Calculated properties

When NbAl2 intermetallic [P6422, #181] is calculated with DFT (r2SCAN), the density of states within about 0.2 eV of the Fermi level is 0.708 states/eV per atom.
We ran DFT (PBEsol) on PtAuAg2 intermetallic [R-3m, #166] (+2.4% axial strain in the [0001] direction) and found that its volume is 16 Å³/atom.
When zinc blende manganese telluride is calculated with hybrid DFT (HSE06), the net moment is 2.5 μB/atom.
When Al4 Sb4 Te1 Zn1 [R3m, #160] is calculated with hybrid DFT (HSE06), the calculated smallest direct gap is 1.876 eV.
When wurtzite-stannite copper zinc germanium sulfide [Pmn21, #31] (-0.8% axial strain in the [010] direction) is calculated with DFT (r2SCAN), the lattice constant a is 7.440 Å, the lattice constant b is 6.427 Å, the lattice constant c is 6.177 Å, the density is 4.422 g/cm³, the mean distance to the nearest neighbour is 2.261 Å and the shortest distance from Cu to its first shell of neighbours is 2.272 Å. Measurements on Cu2ZnGeS4 (Pmn21) find a = 7.509, b = 6.479, c = 6.192 Å (powder, on the paper's own axes). Measurements on unstrained Cu2ZnGeS4 (orthorhombic, Pmn21) find a density of 4.37 g/cm³.
We ran DFT (r2SCAN) on Cu3Ti-type Cu3Sn and found that its volume is 14 Å³/atom. In the lab, it shows a volume of 14.05 Å³/atom (diffraction).
We ran PET-OMAD-S (machine-learned potential) on C1 Ge6 Si5 [Pm, #6] (remark: without LO-TO splitting) and found that its top optical phonon is 628 cm-1.
We ran MACE-MPA-0 (machine-learned potential) on ScNbCo4 intermetallic [F-43m, #216] and found that its energy of formation is -0.2 eV/atom.
When ordered Hg0.2Zn0.8Te [R3m, #160] (ε = +2% along [0001], all other strain components zero) is calculated with DFT (r2SCAN), the mean distance to the nearest neighbour is 2.689 Å, the shortest distance from Te to its first shell of neighbours is 2.665 Å and the longest distance from Te to its first shell of neighbours is 2.835 Å.
We ran r2SCAN+D3(BJ) on C34H28N4 [C2/m, #12] (under 6 GPa) and found that its volume is 8 Å³/atom. As measured, C34H28N4 (C2/m) at ambient pressure has a volume of 10.25 Å³/atom (296 K, diffraction).
We ran DFT (PBEsol) on YbPt5 intermetallic [Cm, #8] (biaxially strained by +1% in the (001) plane) and found that its mean in-plane stress, positive in tension is 3.183 GPa.
We ran DFT (PBEsol) on CsRbPdGe2 [P-6m2] and found that its bulk modulus is 18 GPa.
When GaSbO4 [C2/m] (+1.5% shear strain between [010] and [001]) is calculated with hybrid DFT (HSE06), the calculated smallest direct gap is 3.330 eV.
When iron palladium boride (FePdB2) [Imma, #74] (ferromagnetic) is calculated with DFT (PBEsol), the calculated band gap is 0.0 eV.
We ran r2SCAN+D3(BJ) on As1 I1 Te1 [P21/m, #11] and found that its bulk modulus is 20 GPa.
When sodium molybdenum fluoride (Na2MoF6) [P-31m, #162] (biaxially strained by +1.5% in the (10-10) plane) is calculated with MS1, the largest spin moment on one atom is 1.713 μB.